## Ag2CdPb in Fm-3m
PBEsol results
crystal density: 10.71 g cm⁻³
mean nearest-neighbor separation: 2.998 Å
unit-cell edge length a: 6.925 Å
Ag-site bond length averaged over the 8 nearest neighbours: 2.998 Å

## Sb2TiAlO6 in Pmm2, at 7.5 GPa
PBEsol results
DOS within ~0.2 eV of EF: 0.229 states/eV per atom
spin polarisation of the electronic states near the Fermi level: 40.58 %
largest atomic spin magnetic moment: 0.431 μ_B

## cubic perovskite RbZnF3 in Pm-3m, +2.25% shear strain between [110] and [001]
HSE06@PBE results
calculated lowest direct bandgap: 7.426 eV

## GaYN2 in Cm
PET-OMAD-S (machine-learned potential) results
remark: without LO-TO splitting
highest optical phonon frequency at Γ: 692 cm-1

## Mo2O3S3 in C2/m, pressurized to 2.5 GPa
PBEsol results
volume per atom: 18.3 Å3/atom

## full-Heusler MnPd2Sb
PBEsol results
volume per atom: 16.1 Å3/atom
experiment: volume 16.57 Å³/atom (diffraction)

## GaAl2BN4 in Aem2
PET-OMat-S (machine-learned potential) results
bulk elastic modulus: 216 GPa

## BaTiO3 in C2221, +1.5% uniaxial strain along [001]
PBEsol0 results
calculated lowest direct bandgap: 4.432 eV
experiment: unstrained BaTiO3 (tetragonal, P4mm): smallest direct gap 3.13 eV (single crystal, 298 K, from k^2 extrapolation, optical absorption edge)

## RuFe2Pd in P4/mmm, -1.5% biaxial strain parallel to (100)
MACE-MPA-0 (machine-learned potential) results
remark: not the ground state
ΔE vs. the undeformed cell: 0.330 meV atom⁻¹
avg. in-plane stress (+ = tension): -0.045 GPa

## Tl4AsF in R-3m, +3% uniaxial strain along [11-20], other dimensions held
PBEsol results
remark: doubtful
DOS within ~0.2 eV of EF: 0.387 states/eV per atom

## Sr2CdWO6 in Imm2
r2SCAN results
crystal density: 6.755 g cm⁻³
mean nearest-neighbor separation: 2.101 Å
unit-cell edge length a: 5.812 Å
unit-cell edge length b: 8.223 Å
c lattice constant: 5.837 Å
closest interatomic contact involving tungsten: 1.897 Å

## Pb2ZnTe3 in I4/mmm
PBE results
calculated band gap: 0.00 eV

## ScB5N6 in Amm2
LDA results
electron effective mass m*: 0.68 m_e

## Ni2MnHg in Fm-3m
r2SCAN results
calculated band gap: 0.00 eV

## NbPtS4 in P2/m
PBE+D3(BJ) results
Nb-site bond length averaged over the 6 nearest neighbours: 2.470 Å

## Mn4Al11 in P-1, +2.4% biaxial strain parallel to (100)
PET-OMat-S (machine-learned potential) results
ΔE vs. the undeformed cell: 10.13 meV atom⁻¹
avg. in-plane stress (+ = tension): 4.936 GPa